DFT results

Calculations on a slab cut parallel to the (11-20) plane of cadmium silicon arsenide (about 8 Å thick (on the ordered crystal's own axes)) with PW91 yield an ionization energy of 4.81 eV.
Calculations on a rhombohedral MgAu₂TiGe₂(11-20) slab (R3m) (4.3 Å film) with PBEsol yield an ionization energy of 4.58 eV.
With LDA, we obtain for a trigonal InAlSb₂(11-20) slab (P3m1) (8.9 Å film) an ionization energy of 5.13 eV.
With LDA, we obtain for the (110) face of tiemannite (mercury selenide) (10.9 Å film) an ionization energy of 5.49 eV. When HgSe (F-43m) is measured, the ionisation energy is 5.8 eV (photoelectric threshold).
Calculations on a rhombohedral thallium bismuth selenide(11-20) slab (R-3m) (10.8 Å film) with LAK yield an ionization energy of 4.58 eV.
Calculations on a freestanding sheet of monoclinic WMoS₂Te₂ (Cm) (2 layers) with SCAN yield an ionization energy of 5.18 eV.
Calculations on the (001) face of titanium dioxide(B) (C2/m) (12.5 Å film) with LDA yield an ionization energy of 7.24 eV. In the lab, TiO2 (P42/mnm) shows an ionisation energy of 7.36 eV (single crystal, (001) face, photoelectron spectroscopy).
Calculations on a monoclinic La₂NiSnO₆(010) slab (P2₁/c) (11.6 Å film) with PBE yield an ionization energy of 4.86 eV.
With revPBE, we obtain for a w-boron nitride(11-20) slab (P6₃mc) (6.4 Å film) an ionization energy of 6.34 eV.
Calculations on the (0001) surface of α-quartz SiO2 (P3221) (5.5 Å film) with RPBE yield an ionization energy of 8.14 eV. In experiments on SiO2 (amorphous), the ionisation energy is 9.4 eV.
With LDA, we obtain for a freestanding sheet of monoclinic In₃GaSe₄ (Cm) (1 layer) (remark: doubtful) an ionization energy of 6.13 eV.
With HSE06, we obtain for a tetragonal calcium carbide(001) slab (I4/mmm) (12.7 Å film) an ionization energy of 6.98 eV.
Calculations on a freestanding sheet of CdI2-type hafnium diselenide (2 layers) with LDA yield an ionization energy of 5.63 eV.
Calculations on an orthorhombic LiGaSSe(100) slab (Pmn2₁) (5.8 Å film) with HSE06@PBE yield an ionization energy of 6.55 eV.
Calculations on the (110) surface of 3C-SiC (F-43m) (12.3 Å film, hydrogen-capped) with PBEsol yield an ionization energy of 5.06 eV.
With PBEsol, we obtain for an ilmenite-type zinc metatitanate(0001) slab (R-3) (9.2 Å film) an ionization energy of 6.50 eV.
Calculations on a freestanding sheet of monoclinic BiSbS₃ (P2₁/m) (2 layers) with LDA yield an ionization energy of 5.89 eV.
Calculations on a freestanding sheet of BiSbSeTe₂ with PBE (remark: doubtful) yield an ionization energy of 5.68 eV.
With PW91, we obtain for the (11-20) surface of NaHFCl (R3m) (10.2 Å film) an ionization energy of 6.99 eV.
Calculations on a freestanding sheet of rhombohedral antimony telluride (R-3m) (2 layers) with PBE+D3(BJ) yield an ionization energy of 4.64 eV.
Calculations on a MgAgAs-type ScAuSn(110) slab (4.5 Å film) with vdW-DF-C09 yield an ionization energy of 3.99 eV.
With PBE, we obtain for a rhombohedral YZnPO(11-20) slab (R-3m) (9.6 Å film) an ionization energy of 3.89 eV.
With PBE+D3(BJ), we obtain for a freestanding sheet of monoclinic W₂S₃Se (Cm) (2 layers) (remark: doubtful) an ionization energy of 5.08 eV.
Calculations on a rhombohedral Hg₂AsI(11-20) slab (R3m) (9.0 Å film) with PBE+D3(BJ) yield an ionization energy of 5.19 eV.